crystal & space group & case & functional & remark & highest-frequency Γ mode without LO–TO splitting [cm^-1] & expt. \\
\hline
BeCN2 & I-4m2 & - & PET-OMat-S (machine-learned potential) & without LO-TO splitting & 2137 & - \\
GaNiTi$_2$ & P4/mmm & - & MACE-MPA-0 (machine-learned potential) & without LO-TO splitting & 243 & - \\
LaKS$_2$ & R$\bar{3}$m & under uniaxial strain of +1.5% in the [1$\bar{1}$00] direction & PBEsol & without LO-TO splitting & 236 & - \\
SnCdCuAgSeS$_3$ & P1 & -3% biaxial strain parallel to (010) & r²SCAN & without LO-TO splitting & 327 & - \\
LiNbO3-type MgTiO3 & R3c & -0.5% uniaxial strain along [0001] & r²SCAN & without LO-TO splitting & 794 & unstrained MgTiO3 (R-3): highest zone-centre phonon = 714 cm⁻¹ (powder, 293 K, Raman spectroscopy) \\
Co$_5$Ru & P$\bar{6}$2m & - & PBEsol & without LO-TO splitting & 297 & - \\
SrMg$_2$SbBi & P3m1 & - & PBEsol & without LO-TO splitting & 233 & - \\
ZrScBa$_2$O$_6$ & Fm$\bar{3}$m & - & PBEsol & without LO-TO splitting & 745 & - \\